{"compound": "Y2Co", "space_group": "C2/m", "system": "(20-1) surface, ending in Y over Y and Co", "method": "DFT (r2SCAN)", "workfunction [eV]": 3.3}
{"compound": "CsEuS₂", "space_group": "#166", "system": "(10-11) facet, terminated by a half-occupied layer of Cs over S", "method": "r²SCAN+rVV10", "workfunction [eV]": 3.9}
{"compound": "Mg₅Rh₄Au", "space_group": "#123", "system": "(100) facet, terminated by Rh₄Au over 5 Mg", "method": "DFT (r2SCAN)", "workfunction [eV]": 4.4}
{"compound": "BaCa₂Mg₉", "space_group": "#166", "system": "(0001) facet, terminated by Ca over Mg", "method": "DFT (r2SCAN)", "workfunction [eV]": 3.1}
{"compound": "ordered GeTe₀.₈Se₀.₂", "space_group": "#139", "system": "(1110) facet, terminated by Ge₄.₅Te₄Se (out of Ge₅Te₄Se) over Ge₅Te₄Se", "method": "r²SCAN+rVV10", "workfunction [eV]": 4.7}
{"compound": "EuBi2S4", "space_group": "Pnma", "system": "(001) surface, ending in S over S and Eu", "method": "DFT (r2SCAN)", "workfunction [eV]": 4.3}
{"compound": "BaPt₂P", "space_group": "#141", "system": "(116) facet, terminated by a half-occupied layer of Pt over BaPtP", "method": "r²SCAN+rVV10", "workfunction [eV]": 3.7}
{"compound": "Sc4Pd3Cu", "space_group": "P4/mmm", "system": "(100) surface, ending in half a plane of Sc over Pd3Cu", "method": "DFT (r2SCAN)", "workfunction [eV]": 3.2}
{"compound": "RuIr2", "space_group": "P-3m1", "system": "(10-10) surface, ending in Ir over Ir", "method": "DFT (r2SCAN)", "workfunction [eV]": 5.3}
{"compound": "TiW₅", "space_group": "#65", "system": "(010) facet, terminated by 2 W over 2 W", "method": "DFT (r2SCAN)", "workfunction [eV]": 4.1}
{"compound": "Ti2In5", "space_group": "P4/mbm", "system": "(310) surface, ending in In over Ti", "method": "DFT (r2SCAN)", "workfunction [eV]": 4.2}
{"compound": "MgPt₅As", "space_group": "#123", "system": "(101) facet, terminated by Pt over Pt and MgAs", "method": "DFT (r2SCAN)", "workfunction [eV]": 4.9}
{"compound": "Dy2Pd2In", "space_group": "P4/mbm", "system": "(110) surface, ending in Pd over Dy2Pd2", "method": "DFT (r2SCAN)", "workfunction [eV]": 4.0}
{"compound": "Cr₆C₂N", "space_group": "#162", "system": "(10-10) facet, terminated by Cr₂C over Cr₂C", "method": "DFT (r2SCAN)", "workfunction [eV]": 4.2}
{"compound": "W₃Fe₃N", "space_group": "#227", "system": "(100) facet, terminated by 2 Fe over W", "method": "DFT (r2SCAN)", "workfunction [eV]": 4.6}
{"compound": "La2MgPd2", "space_group": "P4/mbm", "system": "(110) surface, ending in half a plane of Mg over La", "method": "DFT (r2SCAN)", "workfunction [eV]": 3.1}
{"compound": "ScZrAu₂Ga₂", "space_group": "#187", "system": "(0001) facet, terminated by Sc over Au", "method": "DFT (r2SCAN)", "workfunction [eV]": 2.6}
{"compound": "VFe", "space_group": "#221", "system": "(111) facet, terminated by Fe over V", "method": "DFT (r2SCAN)", "workfunction [eV]": 4.0}
{"compound": "A15 V3Si", "space_group": "Pm-3n", "system": "(110) surface, ending in Si over V", "method": "DFT (r2SCAN)", "workfunction [eV]": 4.9, "lab value": "V3Si (A15 (beta-tungsten structure), Pm-3n): work function = 4.4 eV ((001) face, previous measurement quoted)"}
{"compound": "Ta4W3Fe", "space_group": "Pmmm", "system": "(011) surface, ending in half a plane of TaFe over TaW", "method": "DFT (r2SCAN)", "workfunction [eV]": 4.0}
{"compound": "Ba11In6O3", "space_group": "I4/mcm", "system": "(101) surface, ending in half a plane of Ba over Ba and Ba", "method": "DFT (r2SCAN)", "workfunction [eV]": 2.3}
{"compound": "V₃Au₂", "space_group": "#139", "system": "(103) facet, terminated by V over V and Au", "method": "DFT (r2SCAN)", "workfunction [eV]": 3.9}
{"compound": "La₂Pd₄InSn₃", "space_group": "#115", "system": "(001) facet, terminated by Pd over InSn", "method": "DFT (r2SCAN)", "workfunction [eV]": 4.3}
{"compound": "gadolinium dodecaboride", "space_group": "#225", "system": "(100) facet, terminated by 4 B over 4 B", "method": "DFT (r2SCAN)", "workfunction [eV]": 5.2}